DFT results

MACE-MPA-0+D3(BJ) (machine-learned potential) predicts that InGaSe2 (Cm) (remark: doubtful: it relaxed to a cell whose proportions differ from the given one's by over 8%) has an average volume per atom of 25.6 Å³/atom.
PET-MAD-S 1.6 (machine-learned potential) predicts that SnSi3C4 (P3m1) has an average volume per atom of 11.8 Å³/atom.
MACE-MPA-0+D3(BJ) (machine-learned potential) predicts that KTaO3 (R-3, rhombohedral) has an average volume per atom of 15.4 Å³/atom. In the lab, KTaO3 (Pm-3m) shows a volume of 12.69 Å³/atom (298 K, diffraction).
PET-OMAD-S (machine-learned potential) predicts that CdHgZn2P2Cl2 (Pmm2, orthorhombic) has an average volume per atom of 24.3 Å³/atom.
EAM (force field) gives W5Mo2 (C2/m) an average volume per atom of 15.9 Å³/atom.
DFT (PBE) gives W3GeSi5 (Fmm2, orthorhombic) an average volume per atom of 14.0 Å³/atom.
DFT (PBE) gives 2H-GaP an average volume per atom of 20.8 Å³/atom. Measurements on GaP (F-43m) find a volume of 20.24 Å³/atom (diffraction).
DFT (PBE) gives thortveitite-type Mn2V2O7 (remark: not the ground state) an average volume per atom of 12.6 Å³/atom. As measured, it has a volume of 12.85 Å³/atom (diffraction).
DFT (LDA) predicts that Zr2CN (C2/m, monoclinic) has an average volume per atom of 12.1 Å³/atom.
PBE+D3(BJ) gives β-HfNI an average volume per atom of 20.2 Å³/atom.
DFT (r2SCAN) predicts that NaAlGe (P4/nmm) has an average volume per atom of 21.0 Å³/atom. Experimentally, it has a volume of 21.46 Å³/atom (diffraction).
MACE-MPA-0 (machine-learned potential) predicts that Ti2PtZn (P4mm) has an average volume per atom of 15.5 Å³/atom.